crystal & symmetry & case & measured & functional & remark & result \\
\hline
orthorhombic ordered W0.75Mo0.25Se2 & Pmm2 & neutral oxygen interstitial, calculated in a cell of 24 atoms & - & HSE06 hybrid DFT & - & computed widest gap near the Fermi level 0.776 eV; computed gap between filled and empty levels 0.776 eV \\
rhombohedral ordered Sn0.5Ge0.5S0.5Te0.5 & R3m & substitutional phosphorus impurity at the tellurium site, 1 out of 7 & - & LAK & - & computed widest gap near the Fermi level 0.356 eV; computed gap between filled and empty levels 0.000 eV \\
rutile magnesium fluoride & - & substitutional sulfur impurity at the fluorine site, 1 out of 16 & undoped MgF2 (P42/mnm): optical gap = 11.8 eV (single crystal) & PBE0@PBE & doubtful & computed widest gap near the Fermi level 3.315 eV \\
wurtzite AlN & P63mc & Cd substituting for Al, 1 in 18 & undoped AlN (P63mc): band gap = 5.9 eV & HSE06 hybrid DFT & - & computed widest gap near the Fermi level 4.263 eV; computed gap between filled and empty levels 0.000 eV; net spin moment of the cell 1 μB; largest spin moment on one atom 0.177 μB \\
Sn2GeSiO8 & Cmm2 & neutral O vacancy (site 4 of 4), 24-atom cell & - & HSE06@PBE & - & computed widest gap near the Fermi level 2.517 eV; computed gap between filled and empty levels 2.517 eV \\
orthorhombic ordered In0.5Ga0.5P & Pmn2_1 & with -2.25% equibiaxial strain applied parallel to (001) & In0.5Ga0.5P (phase not stated): band gap = 1.83 eV (p-type layer in tandem cell) & DFT-LDA & - & computed widest gap near the Fermi level 0.791 eV; computed gap between filled and empty levels 0.791 eV \\
Cd2AsPSe6 & - & neutral cadmium monovacancy (site 2 of 2) in a sheet, calculated in a cell of 30 atoms & - & DFT (PBEsol) & doubtful: the moment doesn't fit the electron count, so bands are partly filled on this k-mesh & computed widest gap near the Fermi level 1.147 eV; computed gap between filled and empty levels 0.000 eV \\
rhombohedral CdPbSSe & R3m & neutral lead monovacancy, calculated in a cell of 28 atoms & - & optB88-vdW & - & computed widest gap near the Fermi level 1.232 eV; computed gap between filled and empty levels 0.000 eV \\
Zn6Te5Se & P31m & - & - & r2SCAN meta-GGA & - & computed widest gap near the Fermi level 1.633 eV; computed gap between filled and empty levels 1.633 eV \\
trigonal WMoInCsO8 & P3m1 & - & - & DFT (PBE) & - & computed widest gap near the Fermi level 4.176 eV; computed gap between filled and empty levels 4.176 eV \\
In4GaAlP6 & P1 & Mg substituting for In (site 1 of 4), 1 in 16 & - & r2SCAN meta-GGA & - & computed widest gap near the Fermi level 1.577 eV; computed gap between filled and empty levels 0.000 eV \\
wurtzite AlP & P63mc & neutral Al vacancy, 36-atom cell & undoped AlP (zinc blende, F-43m): band gap = 2.43 eV (298 K) & HSE06 hybrid DFT & doubtful: the moment doesn't fit the electron count, so bands are partly filled on this k-mesh & computed widest gap near the Fermi level 1.637 eV; computed gap between filled and empty levels 0.000 eV; net spin moment of the cell 1.5 μB; largest spin moment on one atom 0.322 μB \\
InB5Al2N8 & I-4m2 & - & - & HSE06@PBE & - & computed widest gap near the Fermi level 4.513 eV; computed gap between filled and empty levels 4.513 eV \\
rhombohedral AgHF2 (silver hydrogen fluoride) & R-3m & substitutional oxygen impurity at the fluorine site, 1 out of 16 & - & r2SCAN meta-GGA & - & computed widest gap near the Fermi level 1.733 eV; computed gap between filled and empty levels 0.000 eV \\
hexagonal ordered Ge1.5Si1.5N4 & P-6 & neutral germanium monovacancy, calculated in a cell of 42 atoms & - & HSE06@PBE & - & computed widest gap near the Fermi level 2.440 eV; computed gap between filled and empty levels 0.965 eV; net spin moment of the cell 3.998 μB; largest spin moment on one atom 0.344 μB \\
orthorhombic AlH3 (aluminium hydride) & Pnnm & substitutional germanium impurity at the aluminum site (site 2 of 2), 16.7% Ge-doped & undoped AlH3 (R-3c): optical gap = 3.72 eV (powder, UV-vis diffuse reflectance absorption edge) & r2SCAN+D3(BJ) & - & computed widest gap near the Fermi level 1.559 eV; computed gap between filled and empty levels 0.000 eV \\
MgZnO2 & P3m1 & Ga substituting for Zn, 1 in 9 & Mg0.5Zn0.5O (alloy): band gap = 4.5 eV (film) & BLYP & - & computed widest gap near the Fermi level 1.995 eV; computed gap between filled and empty levels 0.000 eV \\
rhombohedral ordered InGa0.5Al0.5S3 & R3 & substitutional tin impurity at the indium site (site 1 of 2), 1 out of 6 & - & PBE0 & - & computed widest gap near the Fermi level 1.294 eV; computed gap between filled and empty levels 0.000 eV \\
Mg4CdZnO6 & P-3m1 & - & - & HSE06@PBE & - & computed widest gap near the Fermi level 3.944 eV; computed gap between filled and empty levels 3.944 eV \\
trigonal Cd2BaP2 & P-3m1 & neutral barium monovacancy, calculated in a cell of 30 atoms & undoped Cd2BaP2 (P-3m1): band gap = 1.46 eV (powder, photoluminescence) & DFT-LDA & - & computed widest gap near the Fermi level 0.577 eV; computed gap between filled and empty levels 0.000 eV \\
In2GaAlO6 & P-6m2 & F substituting for O (next to 3 Al), 16.7% F & - & DFT-LDA & - & computed widest gap near the Fermi level 1.109 eV; computed gap between filled and empty levels 0.000 eV \\
triclinic ordered K1.5Na1.5BS3 & P-1 & neutral boron antisite on the sulfur site (site 1 of 3), calculated in a cell of 28 atoms & - & HSE06 hybrid DFT & doubtful & computed widest gap near the Fermi level 1.653 eV \\
monoclinic ZrO2 & P21/c & neutral Zr vacancy, 24-atom cell & undoped ZrO2 (P21/c): band gap = 5.5 eV & LAK & - & computed widest gap near the Fermi level 2.966 eV; computed gap between filled and empty levels 0.000 eV \\
hexagonal CrWSe4 & P-6m2 & substitutional bromine impurity at the selenium site (next to 3 W), 1 out of 16 & - & rev-vdW-DF2 & doubtful: the moment doesn't fit the electron count, so bands are partly filled on this k-mesh & computed widest gap near the Fermi level 0.236 eV; computed gap between filled and empty levels 0.000 eV \\
2H-WS2 & P63/mmc & P substituting for S, 1 in 16 & WS2 (layered van der Waals crystal, P63/mmc): band gap = 1.4 eV (300 K, ionic liquid-gated ambipolar transistor transfer curves) & r2SCAN+rVV10 & - & computed widest gap near the Fermi level 0.772 eV; computed gap between filled and empty levels 0.000 eV \\
Bi2Sb2STe5 & Cm & Sn substituting for Sb (site 1 of 2), 1 in 6 & - & r2SCAN+D3(BJ) & doubtful: the moment doesn't fit the electron count, so bands are partly filled on this k-mesh & computed widest gap near the Fermi level 0.324 eV; computed gap between filled and empty levels 0.000 eV \\
rutile-type silicon dioxide & - & with +1.5% equibiaxial strain applied parallel to (001) & unstrained SiO2 (P42/mnm): optical gap = 8.75 eV (single crystal, 290 K, optical absorption threshold) & r2SCAN0 & - & computed widest gap near the Fermi level 8.625 eV; computed gap between filled and empty levels 8.625 eV \\
Si7Ge & P-43m & - & - & DFT-LDA & - & computed widest gap near the Fermi level 0.304 eV; computed gap between filled and empty levels 0.304 eV \\
tetragonal ordered Cd0.5Zn0.5Se & P-4m2 & substitutional aluminum impurity at the zinc site, 1 out of 8 & undoped Cd0.5Zn0.5Se (alloy, F-43m): band gap = 2.1 eV (experimental value quoted from Adachi's 2009 compilation) & DFT-LDA & - & computed widest gap near the Fermi level 0.556 eV; computed gap between filled and empty levels 0.000 eV \\
α-Si3N4 & P31c & O substituting for N (site 1 of 4), 1 in 16 & undoped Si3N4 (P31c): optical gap = 5.6 eV (powder, diffuse reflectance edge) & DFT (PBEsol) & - & computed widest gap near the Fermi level 3.786 eV; computed gap between filled and empty levels 0.000 eV \\
WZ aluminum arsenide & - & - & AlAs (phase not stated): band gap = 2.24 eV (4 K) & HSE06@PBE & - & computed widest gap near the Fermi level 2.382 eV; computed gap between filled and empty levels 2.382 eV \\
trigonal ordered W0.5Mo0.5SSe & P3m1 & substitutional indium impurity at the molybdenum site, 1 out of 4 & W0.5Mo0.5SSe (alloy, P63/mmc): optical gap = 1.74 eV (nanostructure, UV-Vis absorbance) & B3LYP & doubtful: the moment doesn't fit the electron count, so bands are partly filled on this k-mesh & computed widest gap near the Fermi level 0.343 eV; computed gap between filled and empty levels 0.000 eV; net spin moment of the cell 1.5 μB; largest spin moment on one atom 0.249 μB \\